Computed values

Bi3Tl4Sb [I4/mmm] by HSE06 → heat of formation 0.04 eV/atom
NiPt4Fe5 [P4/mmm], +1.5% uniaxial strain along [001] by GGA-PBEsol → average Poisson strain -0.442 %
MoIr3Pt2 [C2/m] by MACE-MPA-0 (machine-learned potential) → heat of formation -0.09 eV/atom
MoSe2 [P-6m2], at 0.5 GPa by HSE06+D3 → V/N 21.6 Å³ per atom
manganese monoselenide [P6_3/mmc] by revTPSS → V/N 18.8 Å³ per atom; vs observed: MnSe (P63mc): volume = 24.70 Å³/atom (diffraction)
alpha-Hg2MoO4 [C2/c] by r²SCAN → ρ_calc 8.063 g/cm³, average nearest-neighbor distance ⟨d_NN⟩ 1.912 Å, length of lattice vector a 8.792 Å, unit-cell edge length b 11.77 Å, c lattice constant 4.927 Å, angle β between the conventional lattice vectors a and c 115.0 deg
Cr3Si-type PtNb3, -2% biaxial strain in the (110) plane by vdW-DF3-opt2 → DOS within ~0.2 eV of E_F 1.248 states/eV per atom
Ag2CoSc3 [Cmmm], +2.4% biaxial strain in the (001) plane by HISS → calculated VBM–CBM gap 0.00 eV
Sn2Mn3 [Pnma], -2.25% biaxial strain in the (001) plane, other dimensions held by HSE06 (remark: doubtful) → ΔE vs. the undeformed cell 8.543 meV/atom, direction-averaged in-plane stress σ_ip (positive for tension) -3.069 GPa
Co4RhNiAl6 [Imm2], -1% uniaxial strain along [001] by r²SCAN → magnetic moment per atom 0.19 μB per atom
ordered AgIn0.5Ga0.5O2 [P-3m1] by MACE-MPA-0 (machine-learned potential) → V/N 14.0 Å³ per atom
ordered WS0.75Se1.25 [Pm], +0.8% biaxial strain in the (001) plane by MS2 → effective mass of electrons 0.47 m0
ZrOsCoGa [F-43m] by r²SCAN → bulk elastic modulus 208 GPa
CuRuTi6 [I4/mmm] by PET-MAD-S 1.6 (machine-learned potential) → heat of formation -0.23 eV/atom
ZnCuIrMn [F-43m] by PET-OMat-S (machine-learned potential) (remark: not the ground state) → c11 147.2 GPa, c12 169.8 GPa, c44 94.56 GPa
SmFeGe [P4/nmm] by PET-OMat-S (machine-learned potential) → lowest zone-centre optic mode frequency (negative when imaginary) 89.87 cm^-1
hexagonal ditungsten trinitride, +1.2% uniaxial strain along [0001] by HSE06+D3(BJ) → DOS within ~0.2 eV of E_F 0.273 states/eV per atom, ΔE vs. the undeformed cell 0.742 meV/atom, applied uniaxial stress (σ > 0 for tension) 1.646 GPa
Au3Cr [Pm-3m], +2% biaxial strain in the (001) plane by r²SCAN (remark: doubtful) → ΔE vs. the undeformed cell 4.134 meV/atom
AlRu12Si3 [P4/mmm] by HSE12 → calculated VBM–CBM gap 0.00 eV
CrMg2N3 [C2/c] by GGA-PBEsol → V/N 10.9 Å³ per atom
ScSmSi [I4/mmm] by GGA-PBEsol → heat of formation -0.59 eV/atom
Ge3Si3C4 [R3m], at 4 GPa by HSE06 → DOS within ~0.2 eV of E_F 0.147 states/eV per atom
neptunium(III) chloride [P6_3/m] by HSE06 → largest on-site spin moment 3.947 μB
NiCo4 [Immm], +1.6% biaxial strain in the (100) plane, other dimensions held by PET-OMat-S (machine-learned potential) → ΔE vs. the undeformed cell 7.510 meV/atom, direction-averaged in-plane stress σ_ip (positive for tension) 6.780 GPa
Ga2CuTi [Cmcm] by GGA-PBEsol → lowest zone-centre optic mode frequency (negative when imaginary) 79.27 cm^-1
Al2LuLaO6 [P4/mmm], at 3 GPa by r²SCAN → V/N 10.2 Å³ per atom
GaCo2V [Fm-3m] by LDA → DOS within ~0.2 eV of E_F 0.913 states/eV per atom, ⟨v_F⟩ 1.860 10⁵ m/s, spin polarization near the Fermi level 21.95 %, largest on-site spin moment 0.693 μB
LaPbPSe [R3m] by MACE-MPA-0+D3(BJ) (machine-learned potential) → bulk elastic modulus 49 GPa
C4H6O2Se2 [P-1] by PET-OMAD-S+D3(BJ) (machine-learned potential) → lowest zone-centre optic mode frequency (negative when imaginary) 50.41 cm^-1
ScSbSTe2 [Imm2] by r²SCAN → V/N 30.9 Å³ per atom
TaSi5Ge6 [C222] by r²SCAN → DOS within ~0.4 eV of E_F 0.325 states/eV per atom
InZnPt2Mg2 [P-4m2], at 2 GPa by WC → calculated VBM–CBM gap 0.00 eV